{"compound": "TiV₂O₆", "space_group": "Cm, No. 8", "method": "Boltzmann equation in r²SCAN+U", "off-diagonal share of the phonon thermal conductivity at 300 K in an r2SCAN+U BTE calculation [%]": 5.19, "mean fractional linewidth ⟨Γ/ω⟩ at T = 300 K from the r2SCAN+U phonon Boltzmann equation [%]": 2.38}
{"compound": "Pr₃Nd₂N₄", "space_group": "P3̄m1, No. 164", "method": "rev-vdW-DF2", "remark": "4f moments left out", "net magnetic moment μ [μB/atom]": 0.00}
{"compound": "barium hexaselenohypodiphosphate", "space_group": "P2₁/c, No. 14", "method": "Boltzmann equation in the hybrid HSE06", "wave-like tunneling fraction of κL at 300 K from the Boltzmann transport equation with HSE06 [%]": 15.34, "κL anisotropy (max/min) at 300 K from the HSE06 phonon BTE": 1.53, "lattice thermal conductivity along the least conductive direction at 300 K (BTE, HSE06) [W m-1 K-1]": 0.63, "average phonon linewidth as a percentage of frequency at 300 K from a BTE calculation at the HSE06 level [%]": 3.05, "κl,avg (HSE06, T = 300 K) [W m-1 K-1]": 0.751}
{"compound": "AgI₂", "space_group": "C2/m, No. 12", "method": "r²SCAN+rVV10", "net magnetic moment μ [μB/atom]": 0.00}
{"compound": "cubic Laves phase SrRh₂", "method": "Meep, on r²SCAN", "polarization extinction ratio (PER) of the wire grid at 365 nm [dB]": 22.4, "transmission of the wire grid at 365 nm [%]": 65}
{"compound": "Ni₂AgSi₄", "space_group": "R3̄m, No. 166", "method": "linear response in r²SCAN", "electron-phonon coupling constant λ": 0.29}
{"compound": "SrCo₂(AsO₄)₂", "space_group": "P1̄, No. 2", "method": "r²SCAN+U", "shear modulus [GPa]": 36, "Young's modulus (Y) [GPa]": 92}
{"compound": "Hf₆In₂N", "space_group": "P3̄m1, No. 164", "system": "(022̄1)-oriented surface", "method": "r2SCAN", "surface formation energy [J/m2]": 1.72}
{"compound": "rhombohedral La2NiMnO6", "space_group": "R-3", "method": "r2SCAN", "net magnetic moment μ [μB/atom]": 0.50, "experimental value": "La2NiMnO6 (P21/c): net moment 0.495 μB/atom (roughly, at 5 K, from the saturation magnetisation, on a polycrystal)"}
{"compound": "LaMg₈Al₄", "space_group": "I4/mmm, No. 139", "system": "(3 2 1)-oriented surface", "method": "r2SCAN", "surface formation energy [J/m2]": 0.89}
{"compound": "Mg₃Ga₂Si₂", "space_group": "Immm, No. 71", "method": "r2SCAN", "shear modulus [GPa]": 19, "Young's modulus (Y) [GPa]": 53}
{"compound": "Hf2ZrIrN", "space_group": "Cmcm", "method": "r2SCAN", "volumetric mass density [g/cm^3]": 13.16, "energy above the convex hull of competing phases [meV/atom]": 8, "cohesive energy of the solid [eV per atom]": 7.36, "density of states at the Fermi energy [per eV per atom]": 0.42}
{"compound": "WTeSe", "space_group": "P-3m1", "method": "r²SCAN+rVV10", "volume [Å^3/atom]": 23.6}
{"compound": "ZnNb₃Se₆", "space_group": "P6₃22, No. 182", "method": "r2SCAN", "shear modulus [GPa]": 39, "Young's modulus (Y) [GPa]": 99}
{"compound": "InMoO₄", "space_group": "Cmmm, No. 65", "method": "r²SCAN+U", "remark": "without scattering by spins", "r2SCAN+U phonon thermal conductivity in the a direction at 300 K from Boltzmann transport theory [W m-1 K-1]": 13.84, "b-axis lattice thermal conductivity κl at T = 300 K from Boltzmann transport theory at the r²SCAN+U level [W m-1 K-1]": 9.74, "r²SCAN+U Boltzmann transport lattice thermal conductivity κ_lat along [001] at 300 K [W m-1 K-1]": 26.39, "largest eigenvalue of κ_lat (r2SCAN+U, phonon BTE, T = 300 K) [W m-1 K-1]": 26.39, "average lattice thermal conductivity of the isotopically pure crystal at 300 K (BTE, r2SCAN+U) [W m-1 K-1]": 16.82}
{"compound": "Y6MnSi2S14", "space_group": "P3", "method": "r2SCAN", "volumetric mass density [g/cm^3]": 3.80, "energy above the convex hull of competing phases [meV/atom]": -11, "cohesive energy of the solid [eV per atom]": 5.29}
{"compound": "Lu₂CI₂", "space_group": "R3̄m, No. 166", "method": "r²SCAN+D4", "volumetric mass density [g/cm^3]": 7.99, "energy above the convex hull of competing phases [meV/atom]": -52}
{"compound": "Sb₃SiSe₆", "space_group": "R3, No. 146", "method": "r²SCAN, from the optical spectrum", "plasma frequency ωp of the free electrons [eV]": 1.95}
{"compound": "MgZn₂S₃", "space_group": "Cmc2₁, No. 36", "method": "r²SCAN+rVV10", "volumetric mass density [g/cm^3]": 3.41, "energy above the convex hull of competing phases [meV/atom]": 28, "cohesive energy of the solid [eV per atom]": 3.59}
{"compound": "Mg₂ZnAs₂", "space_group": "P3m1, No. 156", "method": "Boltzmann equation in r²SCAN", "relative coherence contribution to the lattice thermal conductivity at 300 K (BTE, r2SCAN) [%]": 11.95, "κL anisotropy (max/min) at 300 K from the r²SCAN phonon BTE": 1.73, "lattice thermal conductivity along the least conductive direction at 300 K (r2SCAN) [W m-1 K-1]": 1.20, "mean relative spectral width of the phonon modes at 300 K from Boltzmann transport theory at the r²SCAN level [%]": 4.11, "isotropic average of the lattice thermal conductivity tensor at 300 K (Boltzmann transport, r2SCAN meta-GGA) [W m-1 K-1]": 1.78}
{"compound": "HfHg₆", "space_group": "P4/mmm, No. 123", "method": "r2SCAN", "volume [Å^3/atom]": 23.0}
{"compound": "GeSeS", "space_group": "P2₁/c, No. 14", "method": "Boltzmann equation in r²SCAN+rVV10", "remark": "relaxed again to an a axis 11% shorter than its try's", "mean relative spectral width of the phonon modes at 300 K from Boltzmann transport theory at the r²SCAN level [%]": 1.05}
{"compound": "alpha-titanium silicocarbide", "method": "anisotropic Eliashberg theory in r²SCAN", "anisotropic Eliashberg Tc with the r2SCAN functional (incl. SOC correction, if any) [K]": 0.5}
{"compound": "CsBi₅S₈", "space_group": "C2/m, No. 12", "method": "AMSET without the carriers' screening of phonons (r²SCAN's bands fitted to HSE06's, with spin-orbit coupling)", "μn at 600 K from AMSET [cm² V⁻¹ s⁻¹]": 14, "AMSET power factor at 600 K and optimal electron doping [μW/(cm K²)]": 4.3, "AMSET-predicted Seebeck coefficient α at 600 K for 10¹⁹ cm⁻³ electron doping [μV K⁻¹]": -334, "maximum figure of merit zT under electron doping at 600 K using an assumed lattice thermal conductivity": 0.23, "μe (AMSET, 600 K, second-best axis) [cm² V⁻¹ s⁻¹]": 10, "intrinsic electron–polar-phonon scattering rate at 600 K [per ps]": 273.5}
{"compound": "ordered Mg₀.₈Cd₀.₂Te", "space_group": "R3m, No. 160", "method": "r2SCAN", "net magnetic moment μ [μB/atom]": 0.00}
{"compound": "GeNb₂O₆", "space_group": "C2/c, No. 15", "method": "HSE06", "net magnetic moment μ [μB/atom]": 0.00}
{"compound": "Tm₄NiIn", "space_group": "F4̄3m, No. 216", "method": "r2SCAN", "volumetric mass density [g/cm^3]": 9.60, "energy above the convex hull of competing phases [meV/atom]": 4, "density of states at the Fermi energy [per eV per atom]": 0.93}
{"compound": "Au2ThF8", "space_group": "P-1", "method": "r²SCAN+rVV10", "bulk modulus B0 [GPa]": 31}
{"compound": "As₈Se₃", "space_group": "R3̄m, No. 166", "method": "r²SCAN+D4, with independent particles", "film k at 193 nm": 2.18, "thin-film refractive index (n) at λ = 193 nm": 0.79}
{"compound": "Sn₅Se₇", "space_group": "P2₁/m, No. 11", "method": "r2SCAN", "net magnetic moment μ [μB/atom]": 0.00}
{"compound": "V₃Sn", "space_group": "Pm3̄n, No. 223", "system": "(2 1 1)-oriented surface", "method": "r2SCAN", "surface formation energy [J/m2]": 1.95}
{"compound": "Cu₅Ge", "space_group": "R32, No. 155", "method": "optB86b-vdW", "volume [Å^3/atom]": 12.2}